Computed values

compound, symmetry, system, experimental value, theory, remark, volume [Å^3/atom]
white P, P-1, at 1.5 GPa, "P (P-1) at ambient pressure: volume = 26.47 Å³/atom (158 K, diffraction)", r2SCAN+D3(BJ), -, 23.2
Co5NiPt3, P31m, -, -, PBEsol, -, 12.3
Pb2S3SeSn2, Cm, -, -, HSE06, -, 26.7
Mg6PdRh2, P-3m1, -, -, r²SCAN, -, 16.7
indium(III) phosphide, P42/mnm, -, InP (F-43m): volume = 25.41 Å³/atom (diffraction), r²SCAN, -, 27.1
Pd5Sn, C2/m, -, -, MS1, -, 15.3
AlI6In2Rb, R3, -, -, HSE06, -, 45.7
chromium disilicide, Fddd, "biaxial ε∥ = +2%, (001) plane", unstrained CrSi2 (P6422): volume = 12.02 Å³/atom (diffraction), GAM, -, 11.3
Cu3Li, R-3m, -, -, LDA, -, 10.9
LaSiZr, P4/nmm, -, -, PET-OMAD-S (machine-learned potential), -, 24.1
HgPb4Se3Te2, R3m, -, -, HSE06, -, 30.3
Pd2SbSc, I4/mmm, -, -, mBEEF, doubtful: it relaxed to a cell whose proportions differ from the given one's by over 8%, 17.5
Ag2InSn3, Fmm2, -, -, HSE06, -, 23.5
AgSSb, C2/m, P = 3 GPa, -, r²SCAN, -, 22.6
antiperovskite La3InO, Pm-3m, -, -, MACE-MPA-0 (machine-learned potential), -, 26.0
Ag3FO4Te, P-43m, -, -, optB86b-vdW, -, 15.7
BaSb2Al2O7, R32, -2.4% uniaxial strain along [11-20], -, PET-OMat-S (machine-learned potential), -, 17.7
NaSe, P-1, -, -, LDA, -, 25.9
Mg3SeTe2, I-4m2, -, -, PET-MAD-S 1.6+D3(BJ) (machine-learned potential), -, 30.5
Au2Se3Si, Imm2, -, -, PBEsol, -, 23.7
CrFe3Zr2, R-3m, -, -, r2SCAN+rVV10, not the ground state; doubtful, 14.8
As4CdWZn2, I-42m, -, -, PBEsol, -, 23.5
AgCuMgSe4Si, I-4, -, -, HSE06, -, 23.7
BaCa2Y, P4/mmm, -, -, HSE06, -, 45.1